PBE+D3(BJ) predicts that ordered Hf₀.₅Zr₀.₅Cl₄ [#3] (at 2 GPa) has a mean atomic volume of 24.5 Å^3/atom.
DFT-PBEsol predicts that ordered Ba₀.₅Sr₀.₅TiO₃ [#107] (-1.2% biaxial strain in the (001) plane) has a mean atomic volume of 12.1 Å^3/atom.
DFT-PBEsol gives Mg4ZrTiO8 [C2/m] (+3% uniaxial strain along [001]) a mean atomic volume of 11.4 Å^3/atom.
DFT-PBE gives Co₆Er₂Fe₆P₇ [#174] a mean atomic volume of 11.9 Å^3/atom.
DFT-PBE predicts that Na₂OS [#157] (-1% biaxial strain in the (0001) plane) has a mean atomic volume of 17.7 Å^3/atom.
rigid-ion Morse (force field) predicts that GeO₈Ti₂Zr [#3] (+3% uniaxial strain along [010]) has a mean atomic volume of 11.9 Å^3/atom.
DFT-PBE predicts that Be₁₂Pt [#139] (+2.25% uniaxial strain along [001]) has a mean atomic volume of 8.6 Å^3/atom.
DFT-PBE gives O₆Sc₂SnSr [#155] (at 4 GPa) a mean atomic volume of 12.9 Å^3/atom.
PET-OMat-S (machine-learned potential) gives Ag₃In [#139] (at 6 GPa) a mean atomic volume of 17.8 Å^3/atom. As measured, Ag3In (Pm-3m) at ambient pressure has a volume of 17.79 Å³/atom (diffraction).
DFT (LDA) predicts that rock-salt SnTe [#225] has a mean atomic volume of 30.1 Å^3/atom. When it is measured, the volume is 31.45 Å³/atom (diffraction).
PW91 predicts that C₃HfTa₂ [#71] (-0.5% biaxial strain in the (001) plane) has a mean atomic volume of 11.6 Å^3/atom.
DFT-PBE predicts that W2MoGe3Si3 [Cm] (+1.5% biaxial strain in the (001) plane) has a mean atomic volume of 14.9 Å^3/atom.
GFN1-xTB (tight binding) predicts that In5NP3As [Cm] has a mean atomic volume of 24.6 Å^3/atom.
DFT-PBE gives CaP₂Pd₂ [#139] a mean atomic volume of 17.0 Å^3/atom.
DFT (LDA) predicts that C [#166] (-1% uniaxial strain along [11-20]) has a mean atomic volume of 8.5 Å^3/atom. When unstrained C (Fd-3m) is measured, the volume is 5.67 Å³/atom (diffraction).
DFT-PBE predicts that AgCs₂F₆Y [#139] has a mean atomic volume of 20.6 Å^3/atom.